Simulation summary

According to PBEsol, Ga3Pt [Pm-3n, #223] has a formation energy of -0.30 eV/atom. According to LDA, HfTaN2 [P-6m2, #187] has a formation energy of -2.07 eV/atom. At the PET-MAD-S 1.6 (machine-learned potential) level, ordered AlP0.75As0.25 [P-4m2, #115] shows a formation energy of -0.70 eV/atom. At the PBEsol level, Ru2IrNi [P-6m2, #187] shows a formation energy of 0.08 eV/atom. In the lab, SiRu (phase not stated) shows a formation enthalpy of -84.5 kJ/mol (298 K). At the PET-OMat-S (machine-learned potential) level, CsCl-type SiRu [Pm-3m, #221] shows a formation energy of -0.62 eV/atom. According to PBEsol, Mg4Ag3Au [Im-3m, #229] has a formation energy of -0.34 eV/atom. At the PBEsol level, ordered PbS0.5Se0.5 [P3m1, #156] shows a formation energy of -0.49 eV/atom. Experiment gives PtAs2 (Pa-3) a formation enthalpy of -176 kJ/mol (give or take 0.051, at 298 K, from decomposition pressures by torsion effusion). According to PBEsol, platinum diarsenide [Pa-3, #205] has a formation energy of -0.53 eV/atom. When BP (cubic, F-43m) is measured, the formation enthalpy is -115.5 kJ/mol (298 K). According to PBE+D3, BP [P63/mmc] has a formation energy of 0.71 eV/atom. At the r²SCAN level, WMoCV [P3m1, #156] shows a formation energy of 0.20 eV/atom. According to PET-OMat-S (machine-learned potential), CoAgAl2 [Fm-3m, #225] has a formation energy of -0.19 eV/atom. As measured, NaN3 (R-3m) has a formation enthalpy of 5.186 kcal/mol, or 0.05622 eV/atom. At the r²SCAN level, sodium azide [R-3m, #166] (remark: doubtful: it includes the strain energy of another functional's geometry) shows a formation energy of -0.12 eV/atom. At the r²SCAN level, NaNS3 [R-3c, #167] (remark: doubtful: it includes the strain energy of another functional's geometry) shows a formation energy of 0.04 eV/atom. According to r2SCAN+rVV10, ordered AlP0.25As0.75 [R3m, #160] (remark: doubtful: it includes the strain energy of another functional's geometry) has a formation energy of -0.63 eV/atom. According to PBE, TiHfCN [P3m1, #156] has a formation energy of -1.15 eV/atom. At the PBE level, Rb3AgBr4 [Pm-3m, #221] shows a formation energy of -1.38 eV/atom. At the PBE level, ScCuS2 [P3m1, #156] shows a formation energy of -1.36 eV/atom. At the LDA level, Al3SbAs2 [I-4m2, #119] shows a formation energy of -0.34 eV/atom. At the PET-MAD-S 1.6 (machine-learned potential) level, GaIn2P3 [I-4m2] shows a formation energy of -0.40 eV/atom. According to SevenNet-l3i5 (machine-learned potential), Zr2CN [P-6m2, #187] has a formation energy of -1.18 eV/atom. At the PBE level, WTaCSi [P3m1, #156] shows a formation energy of -0.16 eV/atom. According to SevenNet-0 (machine-learned potential), HgMgBi [P4/nmm, #129] has a formation energy of -0.11 eV/atom. According to SevenNet-0 (machine-learned potential), W2MoC3 [P-6m2, #187] has a formation energy of -0.09 eV/atom. At the PBE level, TiNbWAl5 [P4/mmm, #123] (remark: doubtful: it includes the strain energy of another functional's geometry) shows a formation energy of -0.23 eV/atom.